First-principles data

| Compound | Space group | Case | Functional | Remark | Result | measured |
|---|---|---|---|---|---|---|
| ordered Ba0.5Sr0.5HfO3 | P4/mmm | +1.6% biaxial strain parallel to (001) | PBE | - | (001) out-of-plane strain -0.720 % | - |
| TaAl2 | Cmmm | lattice fixed to that of TaZn2 | PBEsol | - | calculated electronic band gap 0.00 eV | - |
| A-site-ordered perovskite BaLaCo2O6 | P4/mmm | +4.5% shear strain between [001] and [110] | PBE | - | calculated electronic band gap 0.00 eV | - |
| GaScO3 | C2/m | - | SevenNet-0+D3(BJ) (machine-learned potential) | - | isotropic shear modulus μ (Hill approximation) 59.32 GPa; VRH Young's modulus 156.2 GPa; VRH Poisson's ratio 0.317; polycrystalline longitudinal sound velocity 6.982 km s⁻¹; polycrystalline shear wave velocity 3.617 km s⁻¹; Debye temperature Θ_D from the average sound velocity 527.7 K | - |
| ordered Sn1.5Ge1.5N4 | Pm | -1.5% biaxial strain parallel to (001) | PBEsol | - | largest Sn–ligand distance in the first coordination shell 2.110 Å; (001) out-of-plane strain 1.110 % | - |
| Ba2TiPbO6 | Amm2 | +1.2% biaxial strain parallel to (100) | PBEsol | - | unit-cell parameter a 8.060 Å; unit-cell parameter b 5.991 Å; c 6.057 Å; crystal density 7.106 g/cc; mean nearest-neighbour (NN) spacing 2.121 Å; smallest first-neighbour distance of titanium 1.826 Å | - |
| vanadium monoxide | Pm-3m | lattice fixed to that of NbO | r²SCAN | - | mean nearest-neighbour (NN) spacing 2.109 Å; average distance from the V site to its 4 nearest neighbors 2.109 Å | - |
| Sn2Ta2O7 | Fd-3m | - | MACE-MPA-0 (machine-learned potential) | - | average volume per atom 14.0 Å³/atom | volume 13.04 Å³/atom (diffraction) |
| hexagonal CsMgCl3 | P63/mmc | +1.5% uniaxial strain along [0001] | PBE | - | frequency of the lowest Γ-point optical mode (negative values denote imaginary frequencies) 26.00 cm-1; one-third of the trace of the high-frequency dielectric tensor 2.609; orientationally averaged refractive index in the long-wavelength limit 1.615; extraordinary minus ordinary refractive index 0.017 | - |
| IrCu6Al | R-3m | - | SevenNet-l3i5 (machine-learned potential) | - | elastic stiffness coefficient c11 235.7 GPa; elastic stiffness coefficient c12 130.8 GPa; elastic stiffness coefficient c13 85.12 GPa; elastic stiffness coefficient c33 240.8 GPa; elastic stiffness coefficient c44 19.92 GPa | - |
| ordered W0.5Mo0.5Te2 | P-6m2 | +1.5% biaxial strain parallel to (0001) | rev-vdW-DF2 | - | frequency of the lowest Γ-point optical mode (negative values denote imaginary frequencies) 24.29 cm-1 | - |
| L12 Ni3Fe | - | at p = 7.5 GPa | LDA | - | net magnetization 1.15 μB per atom | Ni3Fe (Cu3Au type, Pm-3m) at ambient pressure: saturation moment per atom 1.2 μB (ordered, approximate) |
| ScInN2 | P4/mmm | +1.12% shear strain between [100] and [001] | HSE06 | - | calculated direct band gap 2.058 eV | - |
| PbSi5C2Ge4 | Pm | - | PET-MAD-S 1.6 (machine-learned potential) | without LO-TO splitting | highest phonon wavenumber at q = 0 (without LO–TO splitting) 840 cm-1 | - |
| ordered Ge0.5Si0.5S2 | I-4 | +3% [001] uniaxial strain | PBE0@PBE | - | calculated direct band gap 4.314 eV | - |
| AgLiCl2 | R-3m | - | PBEsol | - | electron effective mass m* 0.37 m_0 | - |
| ordered ZnSe0.5Te0.5 | R3m | +2% [0001] uniaxial strain | PBE0@PBE | - | calculated direct band gap 2.012 eV | unstrained ZnSe0.5Te0.5 (alloy, F-43m): band gap 2.12 eV |
| Cs2Sn2Br3I3 | Pmmm | -0.75% biaxial strain in the (001) plane | LDA | - | average volume per atom 40.5 Å³/atom | - |
| KFeHf2F11 | Cm | - | PBE+U | - | average volume per atom 15.7 Å³/atom | - |
| ferroelectric orthorhombic hafnium oxide | - | -1% biaxial strain parallel to (001) | PET-MAD-S 1.6 (machine-learned potential) | - | total energy per atom referenced to zero strain 3.420 meV per atom; mean in-plane stress (negative in compression) -5.000 GPa | - |
| ordered In0.25Ga0.5Al0.25Sb | Cm | - | r²SCAN | doubtful: it includes the strain energy of another functional's geometry | enthalpy of formation -0.21 eV atom⁻¹ | - |
| CoNb3S6 | P6_322 | (0001) biaxial strain, ε_∥ = +3%, ε_⊥ = 0 | PBEsol | - | mean nearest-neighbour (NN) spacing 2.368 Å; smallest first-neighbour distance of sulfur 2.319 Å; largest S–ligand distance in the first coordination shell 2.494 Å | - |
| V2InC | P6_3/mmc | +3% [1-100] uniaxial strain | PBE | - | average DOS within approximately ±0.2 eV of the Fermi level 0.691 states/eV per atom; total energy per atom referenced to zero strain 9.408 meV per atom; applied uniaxial stress (σ > 0 for tension) 6.294 GPa | - |
| Ba3SrTaNbO9 | P3m1 | - | HSE06@PBE | - | calculated direct band gap 5.112 eV | - |
| Zr3WRu2Si3 | Amm2 | +1.5% biaxial strain parallel to (100) | MS2 | - | average volume per atom 16.2 Å³/atom | - |
| Ni2CuSn | P3m1 | - | revPBE | doubtful: it includes the strain energy of another functional's geometry | enthalpy of formation -0.05 eV atom⁻¹ | - |
| FeNiSi2O6 | C2/c | - | PBE+U | - | largest single-site spin moment (m_max) 3.750 Bohr magnetons | - |
| lithium thioindate | P3m1 | - | PBEsol | - | average volume per atom 22.5 Å³/atom | LiInS2 (Pna21): volume 22.43 Å³/atom (diffraction) |
| MoTe2 | - | sheet, +1.5% uniaxial strain in its plane, at right angles to a shortest lattice vector | r²SCAN | - | valence band maximum below the vacuum level 5.08 eV | - |
| ordered WS0.5Se0.75Te0.75 | P3m1 | - | rVV10 | - | bulk modulus B 48 GPa | - |
| TaNbO5 | Pm | - | LAK | - | calculated electronic band gap 2.34 eV | - |
| In3GaAl2N6 | P3m1 | -1% [0001] uniaxial strain | PBEsol | - | mean transverse strain ε_trans 0.289 % | - |